Computed values

r²SCAN gives GeSi5C2 (P3m1) a lattice parameter a of 3.428 Å and a c-axis lattice parameter of 11.83 Å.
r²SCAN gives Ga_Ir in CsCl-type AlIr (1-in-16 replacement) a lattice parameter a of 3.000 Å, a mean distance between the dopant and its 8 nearest neighbours of 2.627 Å and a per-atom volume change ΔV/V_0 of 0.634 %.
r²SCAN predicts that Ag6SiSO8 (I41/amd) has a lattice parameter a of 6.926 Å, a c-axis lattice parameter of 18.06 Å, a ρ_calc of 6.405 g/cc, an average nearest-neighbor distance of 1.827 Å and a mean separation ⟨d⟩ between silicon and its 4 closest neighbors of 1.645 Å. Measurements on it find a = 7.06, c = 17.66 Å (diffraction).
PBEsol predicts that P_Sb (6-fold site) in super-Cmcm InSb (1-in-12 replacement) has a lattice parameter a of 5.982 Å, a b-axis length of 6.121 Å, a c-axis lattice parameter of 17.54 Å and a per-atom volume change ΔV/V_0 of -1.780 %.
r²SCAN predicts that Cu_Mg (next to 3 S and 1 Te) in trigonal MgS2Te2Zn3 (P3m1) (1-in-6 replacement) has a lattice parameter a of 4.086 Å, a c-axis lattice parameter of 27.16 Å, a mean distance between the dopant and its 4 nearest neighbours of 2.434 Å and a per-atom volume change ΔV/V_0 of -1.290 %.
r²SCAN predicts that tetragonal MnPt2Zr (P4/mmm) has a lattice parameter a of 4.040 Å and a c-axis lattice parameter of 3.944 Å.
PBEsol gives rhombohedral CFe3Mg (R-3m) a lattice parameter a of 5.333 Å and a c-axis lattice parameter of 6.533 Å.
r²SCAN predicts that triclinic Cu13Pt2 (P-1) has a lattice parameter a of 5.739 Å, a b-axis length of 5.779 Å, a c-axis lattice parameter of 6.312 Å, a ρ_calc of 11.18 g/cc, an average nearest-neighbor distance of 2.519 Å and a separation of the closest pair of atoms of 2.504 Å.